We ran SevenNet-0 (machine-learned potential) on TaTiCoRu₅ [Pm] and found that its polycrystalline transverse sound velocity is 1.786 km/s and its Debye temperature derived from elastic moduli is 248.9 K.
We ran PBEsol on magnesium orthogermanate [Fddd] and found that its polycrystalline transverse sound velocity is 3.668 km/s and its Debye temperature derived from elastic moduli is 546.1 K. As measured, Mg2GeO4 (Pnma) has a transverse speed of sound of 4.22 km/s (polycrystal, 98.3% dense, 293 K, ultrasonic).
When RuIr2Co2 [R-3m] is calculated with PBEsol, the polycrystalline transverse sound velocity is 3.402 km/s and the Debye temperature derived from elastic moduli is 482.8 K.
We ran SevenNet-l3i5 (machine-learned potential) on Li₆Be₃Si₂Ge [Imm2] and found that its polycrystalline transverse sound velocity is 3.504 km/s and its Debye temperature derived from elastic moduli is 508.4 K.
When GdAgSi [P-62m] is calculated with r2SCAN, the polycrystalline transverse sound velocity is 2.621 km/s and the Debye temperature derived from elastic moduli is 316.9 K.
We ran PBEsol on SrMnNiAs₂ [I-4m2] and found that its polycrystalline transverse sound velocity is 2.162 km/s and its Debye temperature derived from elastic moduli is 272.5 K.
When Ga4P2SbAs [Pm] is calculated with HSE06, the polycrystalline transverse sound velocity is 3.117 km/s and the Debye temperature derived from elastic moduli is 362.3 K.
We ran PET-OMat-S (machine-learned potential) on Pd₁₁PtAl₄ [Amm2] and found that its polycrystalline transverse sound velocity is 2.351 km/s and its Debye temperature derived from elastic moduli is 319.4 K.
We ran PET-OMat-S (machine-learned potential) on Mg₂Pd₅PtB [I4mm] and found that its polycrystalline transverse sound velocity is 2.388 km/s and its Debye temperature derived from elastic moduli is 324.0 K.
We ran PBEsol on Pb₂CdS₂Se [P1] (remark: doubtful: it relaxed to a cell whose proportions differ from the given one's by over 8%) and found that its polycrystalline transverse sound velocity is 1.660 km/s and its Debye temperature derived from elastic moduli is 186.9 K.
When Ti2Cr2Al7Ga5 [I-42m] is calculated with MACE-MPA-0 (machine-learned potential), the polycrystalline transverse sound velocity is 3.670 km/s and the Debye temperature derived from elastic moduli is 492.2 K.
When Fe5Al4Si [P4/mmm] is calculated with PBEsol, the polycrystalline transverse sound velocity is 4.408 km/s and the Debye temperature derived from elastic moduli is 651.1 K.
When Cd₂Hg₂ZnSe₃S₂ [Cm] is calculated with MACE-MPA-0 (machine-learned potential), the polycrystalline transverse sound velocity is 1.579 km/s and the Debye temperature derived from elastic moduli is 175.2 K.
We ran PET-OMat-S (machine-learned potential) on Y3Cu3Al2In [Amm2] and found that its polycrystalline transverse sound velocity is 2.725 km/s and its Debye temperature derived from elastic moduli is 333.5 K.
We ran EAM (force field) on Co₃NiCu₄ [Fmm2] and found that its polycrystalline transverse sound velocity is 2.655 km/s and its Debye temperature derived from elastic moduli is 391.7 K.
When NbMoAl₂ [P4mm] is calculated with r2SCAN, the polycrystalline transverse sound velocity is 3.333 km/s and the Debye temperature derived from elastic moduli is 438.2 K.
We ran r2SCAN on Ni₃Pt [P6₃/mmc] and found that its polycrystalline transverse sound velocity is 2.457 km/s and its Debye temperature derived from elastic moduli is 358.9 K.
When LaIrSbO₆ [P312] is calculated with PBEsol, the polycrystalline transverse sound velocity is 2.617 km/s and the Debye temperature derived from elastic moduli is 364.6 K.
We ran r2SCAN on Hf₂Ta₃NbW₂Si₄ [Pm] and found that its polycrystalline transverse sound velocity is 3.042 km/s and its Debye temperature derived from elastic moduli is 398.6 K.
We ran EAM (force field) on Au₉CuAg₂ [Cmmm] and found that its polycrystalline transverse sound velocity is 1.371 km/s and its Debye temperature derived from elastic moduli is 181.4 K.
We ran r2SCAN on MgCuAgI4 [I-4] and found that its polycrystalline transverse sound velocity is 1.264 km/s and its Debye temperature derived from elastic moduli is 128.4 K.
We ran Stillinger-Weber (force field) on CdHg₄SeS₃Te [C222] and found that its polycrystalline transverse sound velocity is 1.702 km/s and its Debye temperature derived from elastic moduli is 189.1 K.
We ran PET-OMat-S+D3(BJ) (machine-learned potential) on Au₄ZnCdSi₂Se₈ [Pm] and found that its polycrystalline transverse sound velocity is 1.092 km/s and its Debye temperature derived from elastic moduli is 127.4 K.
When TiNbSi [Ima2] is calculated with PET-OMat-S (machine-learned potential), the polycrystalline transverse sound velocity is 3.907 km/s and the Debye temperature derived from elastic moduli is 513.1 K.
When Sr₄Pd₂LiCuAs₄ [Imm2] is calculated with PET-OMat-S (machine-learned potential), the polycrystalline transverse sound velocity is 2.265 km/s and the Debye temperature derived from elastic moduli is 261.1 K.
When MnFePtAl₃ [I4/mmm] is calculated with PET-OMat-S (machine-learned potential), the polycrystalline transverse sound velocity is 2.474 km/s and the Debye temperature derived from elastic moduli is 353.3 K.
When Ba₂SrSnTe₄ [Amm2] is calculated with PET-OMAD-S (machine-learned potential), the polycrystalline transverse sound velocity is 1.727 km/s and the Debye temperature derived from elastic moduli is 169.7 K.
When CaLaY₂C₈ [Imma] is calculated with PET-OMAD-S (machine-learned potential), the polycrystalline transverse sound velocity is 2.953 km/s and the Debye temperature derived from elastic moduli is 403.1 K.
We ran PET-MAD-S 1.6 (machine-learned potential) on Y₃Cu₃PdGa₄ [Imm2] and found that its polycrystalline transverse sound velocity is 2.518 km/s and its Debye temperature derived from elastic moduli is 318.7 K.
When CeYRh₂P₂ [Pc] is calculated with PET-OMat-S (machine-learned potential), the polycrystalline transverse sound velocity is 2.238 km/s and the Debye temperature derived from elastic moduli is 281.6 K.
When Cs₄LiAg₃Ti₂Te₈ [C2] is calculated with PET-MAD-S 1.6 (machine-learned potential), the polycrystalline transverse sound velocity is 1.356 km/s and the Debye temperature derived from elastic moduli is 136.0 K.
When Sr3In3Sn2GeH3 [R3] is calculated with r2SCAN, the polycrystalline transverse sound velocity is 2.341 km/s and the Debye temperature derived from elastic moduli is 267.7 K.